First-principles data

Ba1 Cd1 In3 (I-4m2), uniaxial strain ∥ [100]: +1%; r2SCAN (remark: without LO-TO splitting); top optical phonon: 156 cm-1
ZnSnSb2 (I-42d), +3.6% biaxial strain in the (001) plane; PET-OMAD-S (machine-learned potential) (remark: without LO-TO splitting); top optical phonon: 187 cm-1
Rb2LaBiTe4 (P2/m); PBEsol (remark: without LO-TO splitting); top optical phonon: 139 cm-1
BeCu2Cl4 (I-42m), at 16 GPa; PET-OMat-S (machine-learned potential) (remark: without LO-TO splitting); top optical phonon: 622 cm-1
Mg2C3 (C2/m), +1.5% biaxial strain in the (100) plane; PET-MAD-S 1.6 (machine-learned potential) (remark: without LO-TO splitting); top optical phonon: 1743 cm-1
Al3B2As5 (R3m), -1.2% biaxial strain in the (10-10) plane; PET-OMat-S (machine-learned potential) (remark: without LO-TO splitting); top optical phonon: 670 cm-1
Ga2 Hf5 N2 Zr1 (Amm2); r2SCAN (remark: without LO-TO splitting); top optical phonon: 541 cm-1
Hf1 S3 (P21/m); MACE-MPA-0+D3(BJ) (machine-learned potential) (remark: without LO-TO splitting); top optical phonon: 482 cm-1; vs experiment: highest zone-centre phonon = 525 cm⁻¹ (Bu diatomic S-S stretch, infrared transmission)
SiC2N4 (Pn-3m); PET-MAD-S 1.6+D3(BJ) (machine-learned potential) (remark: without LO-TO splitting); top optical phonon: 2402 cm-1
Ag1 Ga2 Li1 S4 (I-42m), (001) biaxial strain, ε_∥ = +2.4%, ε_⊥ = 0; SevenNet-l3i5 (machine-learned potential) (remark: without LO-TO splitting); top optical phonon: 340 cm-1
Hf2TaIr (P4/mmm), on the lattice of Hf2TaNi; optPBE-vdW (remark: without LO-TO splitting); top optical phonon: 179 cm-1
Ge1 N4 Y2 Zn1 (I-4); LDA (remark: without LO-TO splitting); top optical phonon: 679 cm-1
Ti2ZnSn (I4/mmm); HSE06 (remark: without LO-TO splitting); top optical phonon: 264 cm-1
kagome FeGe, -3% (10-10) biaxial strain; r2SCAN (remark: without LO-TO splitting); top optical phonon: 332 cm-1; vs experiment: unstrained FeGe (cubic B20, P213): highest zone-centre phonon = 290 cm⁻¹ (single crystal, far-infrared reflectivity)
In1 Sc1 Se2 (P63/mmc), +1% (0001) biaxial strain; PET-OMat-S (machine-learned potential) (remark: without LO-TO splitting); top optical phonon: 271 cm-1
CuCd2GaSe4 (I-4), -1.2% biaxial strain in the (110) plane; SevenNet-l3i5 (machine-learned potential) (remark: without LO-TO splitting); top optical phonon: 225 cm-1